Computed values

We ran DFT-HSE06 on intermetallic SrAu (R-3m) and found that its average volume per atom is 37 A^3/atom. In the lab, SrAu (P21/m) shows a volume of 29.10 Å³/atom (diffraction). We ran MACE-MPA-0 (machine-learned potential) on TiPdAl (P-62m) and found that its VRH shear modulus G is 48.28 GPa, its Hill Young's modulus E_H is 128.8 GPa, its stiffness matrix element C11 is 215.7 GPa, its stiffness matrix element C12 is 113.2 GPa, its stiffness matrix element C13 is 104.9 GPa and its stiffness matrix element C33 is 132.4 GPa. When the indium aluminum phosphide In7AlP8 (F-43m) (on the lattice of In7AlAs8) is calculated with GW (G0W0@r²SCAN), the theoretical band gap E_g is 0.9 eV. We ran PET-OMat-S (machine-learned potential) on the potassium yttrium selenide KYSe2 (R3m) and found that its average volume per atom is 30 A^3/atom. We ran DFT-r2SCAN on LuCoPO (P4/nmm) and found that its lowest zone-center optical phonon frequency (negative if imaginary) is 65.14 cm⁻¹. When chalcopyrite AgGaSe2 is calculated with PET-MAD-S 1.6 (machine-learned potential) (remark: without LO-TO splitting), the highest Γ-point phonon frequency is 232 cm⁻¹. As measured, it has a highest zone-centre phonon of 252 cm⁻¹ (by infrared spectroscopy). We ran DFT-PBEsol on Ba2SrSeO6 (Fm-3m) and found that its B_0 is 116 GPa. When the zirconium niobium titanium nitride Zr3Nb2TiN6 (P3m1) is calculated with BLYP (remark: doubtful: it includes the strain energy of another functional's geometry), the formation energy is -1.6 eV/atom. When AuPS2 (Pm) (-1% biaxial strain in the (100) plane) is calculated with DD-r²SCANH, the theoretical minimum direct band gap is 2.035 eV. We ran optB88-vdW on the zinc fluoride ZnF2 (R-3m) and found that its formation energy is -2.5 eV/atom. Experiment gives ZnF2 (P42/mnm) a formation enthalpy of -764.4 kJ/mol (298 K, fluorine bomb calorimetry). When the indium aluminum oxide InAl3O6 (R-3) is calculated with PET-MAD-S 1.6 (machine-learned potential), the B_0 is 195 GPa. When SrPbO2 (Pmc21) is calculated with DFT (LDA) (remark: doubtful: it includes the strain energy of another functional's geometry), the PbO–SrO mixing energy (Pbcm endmembers as reference) is 10.75 meV per atom. We ran AM05 on TaPd (P4/mmm) and found that its formation energy is -0.3 eV/atom. When intermetallic Sr2AgMg (P4/mmm) is calculated with DFT-PBEsol, the DOS within ~0.2 eV of E_F is 0.866 states/eV per atom, the VRH shear modulus G is 13.95 GPa, the Hill Young's modulus E_H is 35.43 GPa, the stiffness matrix element C11 is 43.66 GPa, the stiffness matrix element C12 is 15.94 GPa and the stiffness matrix element C13 is 20.34 GPa. We ran DFT-r2SCAN on Au4Se4IBr3 (P1) and found that its formation energy is -0.2 eV/atom. When Si3Sn (Pm-3m) is calculated with DFT-r2SCAN, the formation energy is 0.8 eV/atom.